Computed values

[CAM-B3LYP] ilmenite-type MgGeO3 (R-3), Nb substituting for Ge, 1 in 8 (remark: doubtful): calculated maximum bandgap in the neighbourhood of the Fermi energy = 5.081 eV [experiment: undoped MgGeO3 (Pbca): optical gap 5.68 eV (polycrystal, 295 K, diffuse reflectance)]
[DFT-HSE06] 4H-tin(IV) sulfide, substitutional Au impurity at the Sn site (Au_Sn), 1 in every 18 substituted (remark: doubtful): calculated maximum bandgap in the neighbourhood of the Fermi energy = 0.979 eV [experiment: undoped SnS2 (4-layer polytype, P63mc): band gap 2.22 eV (optical absorption)]
[DFT-HSE06] ordered Ga0.75Al0.25Sb (C222_1): calculated maximum bandgap in the neighbourhood of the Fermi energy = 1.016 eV, calculated gap between the highest occupied and lowest unoccupied levels = 1.016 eV
[DFT-HSE06] germania (Pnma), substitutional In impurity at the Ge site (In_Ge), 1 in every 8 substituted: calculated maximum bandgap in the neighbourhood of the Fermi energy = 3.460 eV, calculated gap between the highest occupied and lowest unoccupied levels = 0.155 eV, cell spin magnetic moment = 1 μ_B, maximum spin magnetic moment on a single atom = 0.650 μ_B [experiment: undoped GeO2 (amorphous): optical gap 5.63 eV]
[DD-RSH-CAM] Li4SeO5 (C2/c), Nb substituting for Se, 1 in 4 (remark: doubtful: the run may have ended in a false, metastable or unconverged electronic or spin state): calculated maximum bandgap in the neighbourhood of the Fermi energy = 4.986 eV, calculated gap between the highest occupied and lowest unoccupied levels = 0.000 eV, maximum spin magnetic moment on a single atom = 0.368 μ_B
[RS-DDH] Rb2Te5 (C2/m), neutral Te vacancy defect (Vac_Te) (3-fold site), 28-atom simulation cell: calculated maximum bandgap in the neighbourhood of the Fermi energy = 1.106 eV, calculated gap between the highest occupied and lowest unoccupied levels = 1.106 eV
[WC] Al3GaPAs3 (Pmm2): calculated maximum bandgap in the neighbourhood of the Fermi energy = 1.246 eV, calculated gap between the highest occupied and lowest unoccupied levels = 1.246 eV
[DFT-HSE06] TlCsO2 (R-3m), neutral Cs vacancy defect (Vac_Cs), 28-atom simulation cell: calculated maximum bandgap in the neighbourhood of the Fermi energy = 1.526 eV, calculated gap between the highest occupied and lowest unoccupied levels = 0.259 eV, cell spin magnetic moment = 1 μ_B, maximum spin magnetic moment on a single atom = 0.136 μ_B
[DFT-HSE06] Cu2ZnSiS2Te2 (Fmm2), Se substituting for S, 1 in 8: calculated maximum bandgap in the neighbourhood of the Fermi energy = 0.972 eV, calculated gap between the highest occupied and lowest unoccupied levels = 0.972 eV
[DFT-HSE06] In7P4As3 (R3m): calculated maximum bandgap in the neighbourhood of the Fermi energy = 0.812 eV, calculated gap between the highest occupied and lowest unoccupied levels = 0.812 eV
[DFT (LDA)] Ga5In3Te4Se4 (Pm), neutral Se antisite on the Te site (Se_Te) (site 4 of 4), 32-atom simulation cell: calculated maximum bandgap in the neighbourhood of the Fermi energy = 0.271 eV, calculated gap between the highest occupied and lowest unoccupied levels = 0.271 eV
[DFT-HSE06] Cd6MgSeTe6 (R3m), substitutional Zn impurity at the Cd site (Zn_Cd) (site 4 of 6), Zn doping level: 16.7%: calculated maximum bandgap in the neighbourhood of the Fermi energy = 1.546 eV, calculated gap between the highest occupied and lowest unoccupied levels = 1.546 eV
[SG4] Cu3K3P2 (R-3m): calculated maximum bandgap in the neighbourhood of the Fermi energy = 1.228 eV, calculated gap between the highest occupied and lowest unoccupied levels = 1.228 eV
[DFT-HSE06] KRbSe5 (Cm), neutral K vacancy defect (Vac_K), 28-atom simulation cell: calculated maximum bandgap in the neighbourhood of the Fermi energy = 1.574 eV, calculated gap between the highest occupied and lowest unoccupied levels = 0.000 eV
[HSE06+D3(BJ)] HfSn2S6 (P-3m1), neutral Hf vacancy, 36-atom cell (remark: doubtful: the moment doesn't fit the electron count, so bands are partly filled on this k-mesh): calculated maximum bandgap in the neighbourhood of the Fermi energy = 0.420 eV, calculated gap between the highest occupied and lowest unoccupied levels = 0.000 eV, cell spin magnetic moment = 2.994 μ_B, maximum spin magnetic moment on a single atom = 0.333 μ_B
[r²SCAN0] yttrium lithium fluoride (I4_1/a), substitutional Hf impurity at the Y site (Hf_Y), 1 in every 4 substituted: calculated maximum bandgap in the neighbourhood of the Fermi energy = 7.945 eV, calculated gap between the highest occupied and lowest unoccupied levels = 3.356 eV, cell spin magnetic moment = 1 μ_B, maximum spin magnetic moment on a single atom = 0.525 μ_B [experiment: undoped LiYF4 (scheelite, I41/a): band gap 10.3 eV (single crystal)]